DFT results

## Mo2Ga2C (space group P63/mmc)
r²SCAN+DMFT at 600 K with a fixed double counting, paramagnetic results
paramagnet's gap by DMFT: 0.0 eV
mass enhancement by DMFT: 1.10
electronic heat capacity coefficient γ by DMFT, per formula unit: 4.7 mJ/(mol K²)
instantaneous local moment by DMFT: 1.74 μB
lasting local moment by DMFT: 0.09 μB
experiment: band gap = 0 eV (metallic, no gap)

## Zr₂Fe₃Al (space group P6₃/mmc, no. 194)
r²SCAN+DMFT at 600 K with a fixed double counting, paramagnetic results
paramagnet's gap by DMFT: 0.0 eV
largest instantaneous local moment along one axis by DMFT: 2.01 μB
paramagnet's largest lasting local moment along one axis by DMFT: 0.99 μB

## NbMnSi (space group P6̄2m, no. 189)
PBEsol+DMFT at 600 K with a fixed double counting, paramagnetic results
paramagnet's gap by DMFT: 0.0 eV
mass enhancement by DMFT: 3.02
electronic heat capacity coefficient γ by DMFT, per formula unit: 25.4 mJ/(mol K²)
instantaneous local moment by DMFT: 2.43 μB
lasting local moment by DMFT: 1.51 μB

## FePd₄Pt₅ (space group Cmmm, no. 65)
PBEsol+DMFT at 600 K with a fixed double counting, paramagnetic results
paramagnet's gap by DMFT: 0.0 eV
largest instantaneous local moment along one axis by DMFT: 3.10 μB
lasting local moment by DMFT: 2.97 μB